Simulation summary

[PET-OMAD-S (machine-learned potential)] MgCdZnO3 [P2_1/m] (remark: without LO-TO splitting): highest phonon wavenumber at q = 0 (without LO–TO splitting) = 522 cm-1
[DFT-r2SCAN] TaNbSi3C5 [P3m1], P = 1.5 GPa: ΔV/V0 = -0.714 %
[rSCAN] HfTaNbCu [F-43m]: volume = 17.3 Å³ per atom
[DFT-r2SCAN] alpha-quartz GeO2 [P3121]: min. optical phonon freq. at Γ (imag. as negative) = 121.1 cm-1, direction-averaged optical dielectric constant = 2.949, n∞ (orientational average) = 1.717, birefringence Δn (ne − no) = 0.028 [measured: refractive index = 1.708 (crystalline, 4-coordinated Ge, at 589 nm, mean over crystal directions if anisotropic), size of the birefringence = 0.04 (hexagonal); GeO2 (P42/mnm): electronic permittivity = 4.1 (in the basal plane)]
[DFT-PBEsol] ZrTaRu2 [P4/mmm]: directionally averaged resistivity–mean free path product = 9.105 10⁻¹⁶ Ω m², basal-plane ρλ = 11.47 10⁻¹⁶ Ω m², (ρλ)_c = 6.449 10⁻¹⁶ Ω m², isotropic Poisson ratio (VRH) = 0.363, longitudinal wave speed cL in a polycrystal = 5.098 km s⁻¹, polycrystalline shear wave velocity = 2.367 km s⁻¹
[OFR2] Lu2O2HF [R3m] (remark: doubtful: it includes the strain energy of another functional's geometry): mixing enthalpy with respect to R-3m LuOH and R-3m LuOF = 13.57 meV per atom
[DFT-r2SCAN] Sc2InAlC [P4/mmm]: electronic DOS in a window of about ±0.2 eV centered on the Fermi energy = 0.156 states/eV per atom, Drude plasma energy ħω_p averaged over directions = 2.274 eV, free-carrier plasma energy in the ab plane = 2.268 eV, intraband plasma energy for polarisation parallel to the c axis = 2.284 eV, directionally averaged resistivity–mean free path product = 53.97 10⁻¹⁶ Ω m², basal-plane ρλ = 56.39 10⁻¹⁶ Ω m²
[HISS+SOC] Zr2Ru3In [P4/mmm], fixed Ta2Ru3In cell: calculated energy band gap = 0.00 eV
[DD-PBE0] ScTl2InCl6 [R3]: calculated energy band gap = 4.45 eV
[DFT-PBEsol] CdAgCl3 [P-31m], fixed MgAgCl3 cell (remark: without LO-TO splitting): highest phonon wavenumber at q = 0 (without LO–TO splitting) = 265 cm-1
[DFT-PBEsol] Hf3Ru2Ir [P4/mmm]: volume = 16.7 Å³ per atom
[DFT-PBEsol] YScN2 [P3m1]: E_f = -1.90 eV atom⁻¹
[DFT-PBEsol] W3Mn [Cmmm] (remark: without LO-TO splitting): highest phonon wavenumber at q = 0 (without LO–TO splitting) = 279 cm-1
[DFT-r2SCAN] LaCd2SnGe [I4mm], fixed LaAg2SnGe cell: (ρλ)_c = 8.529 10⁻¹⁶ Ω m²
[r2SCAN+D3(BJ)] In2B3P4As [R3m]: E_f = 0.04 eV atom⁻¹
[DFT-r2SCAN] Sc2AlN3 [C2/m]: min. optical phonon freq. at Γ (imag. as negative) = 89.28 cm-1